HSEsol predicts that AlGa3S2Se2 in P3m1, No. 156 (under uniaxial strain of -1.2% in the [1-100] direction) has a calculated lowest direct bandgap of 2.581 eV. r²SCAN0 gives Y2CN2O2 in P-3m1 a calculated lowest direct bandgap of 6.166 eV. PBEsol gives Cu4ZrSnO6 in Cm (remark: doubtful: the gap is so narrow that the bands may be crossed or inverted) a calculated lowest direct bandgap of 0.227 eV. HSE06 predicts that CsAg2P in I41/amd (on the lattice of CsAu2P) has a calculated lowest direct bandgap of 1.988 eV. HSE06 predicts that Ba3Cu2O6Sr in C2, No. 5 has a calculated lowest direct bandgap of 0.502 eV. HSE06+D3 gives octafluoronaphthalene (C10F8) (under 0.5 GPa pressure) a calculated lowest direct bandgap of 4.049 eV. r2SCAN gives K2InBiI6 in R3 a calculated lowest direct bandgap of 1.450 eV. HSE06 predicts that Mg4CdSnS6 in P2/m (on the lattice of Mg4CdZnS6) has a calculated lowest direct bandgap of 2.639 eV and a hole effective mass (harmonic mean over directions) of 0.515 m_0. GW (G0W0 from HSE06) gives S7SeSn3Ti in R3m, No. 160 a calculated lowest direct bandgap of 1.649 eV. LDA gives KMg3CdP3 in Pmm2 a calculated lowest direct bandgap of 1.305 eV. mBEEF gives Ag5NO4Se in P4/nmm, No. 129 a calculated lowest direct bandgap of 0.819 eV. LDA gives cubic calcium fluoride (+3% biaxial strain parallel to (110)) a calculated lowest direct bandgap of 6.831 eV. In experiments on unstrained CaF2 (Fm-3m), the smallest direct gap is 12.1 eV (far-UV reflectance). MS-B86bl gives Cs2ThI6 in Fm-3m a calculated lowest direct bandgap of 3.539 eV. HSE12 gives AuCsSe2 in P4/mbm, No. 127 (under 1.5 GPa pressure) a calculated lowest direct bandgap of 2.422 eV. HSE06 gives AgAu3Bi4O8 in Imm2, No. 44 a calculated lowest direct bandgap of 2.590 eV. M08-HX predicts that CsHgSe3Y in Cmcm, No. 63 (under uniaxial strain of +0.75% in the [010] direction) has a calculated lowest direct bandgap of 4.575 eV. As measured, unstrained CsHgSe3Y (Cmcm) has a band gap of 2.54 eV (single crystal, (001) face, single-crystal optical absorption).